Mg$_{5}$S$_{2}$SeTe$_{2}$ in #8 was studied in LDA+U (remark: doubtful), where its orientationally averaged effective hole mass (harmonic average) equals 0.660 m₀. BaSr2Zn3O6 in C2 (at 6 GPa) was studied in hybrid DFT (HSE06), where its theoretical lowest direct band-gap energy E$_{dir}$ equals 4.124 eV. Within hybrid DFT (HSE06), ordered Mg$_{0.5}$Zn$_{0.5}$Se in #166 is found to have a theoretical lowest direct band-gap energy E$_{dir}$ of 1.578 eV. Within rVV10, PtSn$_{2}$S$_{3}$Se$_{3}$ in #8 (under 3 GPa) is found to have a lowest zone-center optical phonon frequency (negative if imaginary) of 58.16 cm-1. ZnBa$_{3}$O in #221 (at the lattice parameters of Ca$_{3}$ZnO) was studied in r2SCAN-L, where its theoretical band gap E$_{g}$ equals 0.00 eV. Mg3ZnO4 in P-6m2 (at 6 GPa) was studied in DFT (PBEsol), where its lowest zone-center optical phonon frequency (negative if imaginary) equals 151.5 cm-1, its isotropic average of the lattice thermal conductivity tensor at 300 K equals 35.74 W m⁻¹ K⁻¹, its κ$_{L}$ perpendicular to c at 300 K equals 31.35 W m⁻¹ K⁻¹, its κ$_{L}$,c(300 K) equals 44.52 W m⁻¹ K⁻¹ and its direction-averaged lattice contribution to the thermal conductivity at 300 K with every element isotopically pure equals 37.39 W m⁻¹ K⁻¹. Within DFT (r2SCAN), W$_{5}$Ta in #65 is found to have an E$_{f}$ of -0.07 eV atom⁻¹. CdZnSi2P4 in I-4 was studied in DD-RSH-CAM, where its theoretical band gap E$_{g}$ equals 2.16 eV. GaAlMg$_{3}$S$_{6}$ in #160 was studied in DFT (r2SCAN), where its effective mass of electrons equals 0.40 m₀. In experiments on Pd2Si (P-62m), the Debye temperature is 337 K (calorimetric, low-temperature specific heat). Pd$_{2}$Si in #225 was studied in MACE-MPA-0 (machine-learned potential), where its Debye temperature Θ$_{D}$ from the average sound velocity equals 306.2 K. IrRhZnGa in F-43m (-1.5% biaxial strain in the (110) plane) was studied in hybrid DFT (HSE06), where its DOS within ~0.2 eV of E$_{F}$ equals 0.188 states/eV per atom, its Fermi-surface average of v$_{F}$ equals 11.79 10⁵ m/s, its elastic strain energy equals 8.332 meV atom⁻¹ and its average in-plane stress (tensile positive) equals -6.842 GPa. Within hybrid DFT (HSE06), CdZnCuMgSe$_{4}$ in #82 (under 2 GPa) is found to have a DOS within ~0.2 eV of E$_{F}$ of 0.537 states/eV per atom. Within GFN1-xTB (tight binding), ordered Sn$_{0.125}$Si$_{0.875}$ in #115 (+0.5% (001) biaxial strain) is found to have a theoretical lowest direct band-gap energy E$_{dir}$ of 0.406 eV. Within DFT (PBEsol), ordered Sn$_{0.5}$Ge$_{0.4}$Si$_{0.1}$ in #44 (under 2 GPa) (remark: without LO-TO splitting) is found to have a highest optical phonon frequency at Γ of 339 cm-1. Sc$_{2}$Se$_{2}$Te in #160 was studied in rVV10, where its bulk elastic modulus equals 36 GPa. CsFr$_{3}$Br$_{4}$F$_{4}$ in #38 was studied in hybrid DFT (HSE06) (remark: without LO-TO splitting), where its highest optical phonon frequency at Γ equals 284 cm-1. Within DFT (PBEsol), GaAu$_{3}$Ca$_{2}$ in #8 is found to have a lowest zone-center optical phonon frequency (negative if imaginary) of 56.19 cm-1, an electron-phonon coupling parameter of 0.465 and an electron mean free path at 300 K of 6.279 nm. Within DFT (r2SCAN), AuNbTiHf in #99 is found to have an E$_{f}$ of -0.28 eV atom⁻¹. hexagonal YSi$_{2}$ (uniaxial strain ε = -0.8% along [0001]) was studied in DFT (PBEsol) (remark: without LO-TO splitting), where its highest optical phonon frequency at Γ equals 413 cm-1. Within DFT (PBEsol), Ta$_{2}$ZrHfGe$_{2}$ in #107 is found to have an elastic tensor component C$_{33}$ of 329.1 GPa, an elastic tensor component C$_{44}$ of 80.43 GPa and a Poisson's ratio from the Hill-averaged bulk and shear moduli of 0.317. Within MACE-MPA-0+D3(BJ) (machine-learned potential), NbAlBa$_{2}$O$_{6}$ in #225 is found to have a Hill shear modulus of 102.2 GPa, an aggregate Young's modulus Y (VRH) of 255.5 GPa, a Poisson's ratio from the Hill-averaged bulk and shear moduli of 0.251, an aggregate compressional wave velocity V$_{P}$ of 6.945 km/s, a transverse acoustic velocity v$_{T}$ in polycrystalline form of 4.007 km/s and a Debye temperature Θ$_{D}$ from the average sound velocity of 566.2 K. Within PET-OMat-S (machine-learned potential), GaAlY$_{6}$N$_{2}$ in #225 (remark: without LO-TO splitting) is found to have a highest optical phonon frequency at Γ of 426 cm-1. Experiment gives unstrained Al2BaB2O7 (R32) an optical gap of 6.19 eV. Within DFT (PBEsol), Al$_{2}$BaB$_{2}$O$_{7}$ in #155 (at the lattice parameters of BaSb$_{2}$B$_{2}$O$_{7}$) is found to have a theoretical band gap E$_{g}$ of 2.52 eV. Experiment gives ZnO (hexagonal (C6v)) a band gap of 3.44 eV (single crystal, direct). Within PBE0, ZnO in #223 is found to have a theoretical band gap E$_{g}$ of 3.42 eV.